We ran PET-OMAD-S (machine-learned potential) on MgGa3 (Pm-3m) and found that its atomic volume is 17.7 A^3/atom.
When Mg3CoMn6O16 (P3m1) is calculated with PBEsol (remark: not the ground state), the atomic volume is 10.0 A^3/atom.
When Ca5As5P3 (Cm) is calculated with PET-OMAD-S+D3(BJ) (machine-learned potential), the atomic volume is 22.3 A^3/atom.
We ran LAK on CsNa2Au3Bi2 (R-3m) (remark: doubtful: it relaxed to a cell whose proportions differ from the given one's by over 8%) and found that its atomic volume is 32.5 A^3/atom.
When Ag2N2C2SO (Pm) is calculated with MACE-MPA-0+D3(BJ) (machine-learned potential) (remark: doubtful: it relaxed to a cell whose proportions differ from the given one's by over 8%), the atomic volume is 16.9 A^3/atom.
When CaAu4ZnIn (I-4m2) is calculated with GAM, the atomic volume is 21.3 A^3/atom.
We ran HSE06 on HgHfPd (P4/nmm) and found that its atomic volume is 19.4 A^3/atom.
We ran HSE06 on Nb5Ni (Cmmm) and found that its atomic volume is 16.6 A^3/atom. In the lab, Nb5Ni (Fd-3m) shows a volume of 16.44 Å³/atom (diffraction).